Q: What does PBE give for PdRuSi (P-62m) (+1% biaxial strain in the (0001) plane)?
A: The magnetic moment per atom is 0.00 Bohr magnetons per atom.

Q: What does PET-OMat-S (machine-learned potential) give for GeSi₅C₆ (P3m1, trigonal)?
A: The V/N is 10.8 Å³/atom.

Q: What does MACE-MPA-0 (machine-learned potential) give for TaVC₂ (P4/mmm, tetragonal) (remark: without LO-TO splitting)?
A: The highest-frequency Γ mode without LO–TO splitting is 570 cm-1.

Task: estimate the PBEsol result for hcp Zn (+0.75% biaxial strain in the (11-20) plane).
Answer: (11-20) out-of-plane strain -0.278 %

Task: estimate the LDA result for ordered Hf₀.₂₅Zr₀.₇₅O₂ (Amm2, orthorhombic) (+1.5% biaxial strain in the (001) plane) (remark: doubtful: it includes the strain energy of another functional's geometry).
Answer: energy difference ΔE with respect to the unstrained lattice 31.92 meV per atom

Experimentally, unstrained Si3N4 (P31c) has an optical gap of 5.6 eV (powder, diffuse reflectance edge).
Q: What does PBE+D3 give for alpha-Si₃N₄ (-1% biaxial strain in the (0001) plane)?
A: The calculated direct gap E_g,dir is 4.831 eV.

Task: estimate the PBEsol result for a free-standing 2D crystal of BiSbSe₃.
Answer: ⟨d_NN⟩ 2.827 angstrom, thickness d from the bottommost to the topmost atom 6.965 angstrom, unit-cell parameter a 4.052 angstrom, lattice constant b 21.09 angstrom and average distance from the Se site to its first coordination shell 2.913 angstrom

Q: What does PBEsol give for Y₂TaNbO₈ (C2, monoclinic) (-1.5% biaxial strain in the (100) plane)?
A: The energy difference ΔE with respect to the unstrained lattice is 5.860 meV per atom and the average in-plane stress (tensile positive) is -5.010 GPa.

Q: What does r2SCAN give for BaSr₂V₆O₁₅ (C2, monoclinic)?
A: The maximum local spin moment is 0.970 Bohr magnetons.

Task: estimate the MACE-MPA-0 (machine-learned potential) result for Pb₃ZrTi₂O₉ (P-3m1, trigonal).
Answer: V/N 13.5 Å³/atom

Task: estimate the PBEsol result for CdGeBi₄P₂ (P-6m2, hexagonal) (at 3 GPa).
Answer: V/N 24.5 Å³/atom

Task: estimate the PBE result for Zr₃AlC₂ MAX phase.
Answer: V/N 16.0 Å³/atom

Task: estimate the PBE result for HfW₂Ta₃N₆ (Pmm2, orthorhombic).
Answer: V/N 10.8 Å³/atom

Q: What does SevenNet-0 (machine-learned potential) give for Ta₂Nb₂MoRuN₆ (P-6, hexagonal) (remark: without LO-TO splitting)?
A: The highest-frequency Γ mode without LO–TO splitting is 574 cm-1.

Q: What does PBE+U give for Li2ZnV3O8 (P31c)?
A: The enthalpy of formation is -2.37 eV per atom.

Q: What does PBEsol give for KCu3MnS4 (P-43m) (+0.75% biaxial strain in the (001) plane)?
A: The theoretical density is 3.724 g/cm^3, the ⟨d_NN⟩ is 2.300 angstrom, the minimum first-shell coordination distance d_min of Mn is 2.158 angstrom, the d_max from Mn to its first coordination shell is 2.158 angstrom and the (001) out-of-plane strain is -1.212 %.

Task: estimate the EAM (force field) result for PdAu (R-3m, rhombohedral) (+1.5% biaxial strain in the (0001) plane).
Answer: energy difference ΔE with respect to the unstrained lattice 4.508 meV per atom and average in-plane stress (tensile positive) 2.931 GPa

Task: estimate the MACE-MPA-0 (machine-learned potential) result for ordered Sn₀.₂₅Si₀.₇₅O₂ (Immm, orthorhombic).
Answer: lowest optical phonon frequency at Γ (imaginary shown as negative) 26.88 cm-1

Q: What does PBE give for CoNiGeSi (Pm, monoclinic) (-1.6% uniaxial strain along [100])?
A: The unit-cell parameter a is 5.193 angstrom, the lattice constant b is 3.344 angstrom, the unit cell dimension c is 5.870 angstrom, the theoretical density is 7.115 g/cm^3, the ⟨d_NN⟩ is 2.306 angstrom and the minimum first-shell coordination distance d_min of Si is 2.271 angstrom.

Task: estimate the SevenNet-l3i5 (machine-learned potential) result for NiAs-type PtBi (P63/mmc).
Answer: enthalpy of formation -0.29 eV per atom

Task: estimate the LDA result for Ta₂Cl (C2/m, monoclinic).
Answer: calculated bandgap 0.00 eV

Q: What does SCAN give for a free-standing 2D crystal of SnTe?
A: The valence band maximum below the vacuum level is 3.97 eV.

Task: estimate the PBEsol result for Pd₃NiGe₂Si₂ (Pm, monoclinic) (+2% biaxial strain in the (001) plane).
Answer: d_max from Pd to its first coordination shell 2.961 angstrom and (001) out-of-plane strain -2.141 %

Measurements on MoSSe (P3m1) find an optical gap of 1.78 eV (film, 1 layer, 0 K, photoluminescence of the neutral exciton).
Q: What does HSE06@PBE give for MoSSe (P-6m2, hexagonal) (+3% uniaxial strain along [11-20])?
A: The calculated bandgap is 1.00 eV.

Task: estimate the revPBE+D3(BJ) result for a free-standing 2D crystal of CaH₂O₂ (+0.75% biaxial strain in its plane).
Answer: valence band maximum below the vacuum level 4.86 eV

Q: What does r2SCAN+D3(BJ) give for Hf₂TiSe₄Te₂ (P3m1, trigonal) (+2.4% biaxial strain in the (0001) plane)?
A: The V/N is 26.8 Å³/atom.

Q: What does CHGNet 0.3.0 (machine-learned potential) give for Ti₅CN₄ (Immm, orthorhombic) (-2.4% uniaxial strain along [001])?
A: The V/N is 9.6 Å³/atom.

Q: What does PBE+U give for Mg₂CoV₂O₈ (Cmce, orthorhombic)?
A: The V/N is 11.5 Å³/atom.

Q: What does r2SCAN give for Li₂La₂Si₃O₁₀ (I4/mmm, tetragonal)?
A: The V/N is 10.4 Å³/atom.

Q: What does PBEsol give for Cu₂AuIn (F-43m, cubic)?
A: The V/N is 15.3 Å³/atom.

Q: What does PET-MAD-S 1.6 (machine-learned potential) give for rock salt SrS (+1% uniaxial strain along [001])?
A: The energy difference ΔE with respect to the unstrained lattice is 0.951 meV per atom and the uniaxial normal stress (compression negative) is 1.071 GPa.

Q: What does PBEsol give for Hf₂N₂O (P-1, triclinic)?
A: The enthalpy of formation is -2.29 eV per atom.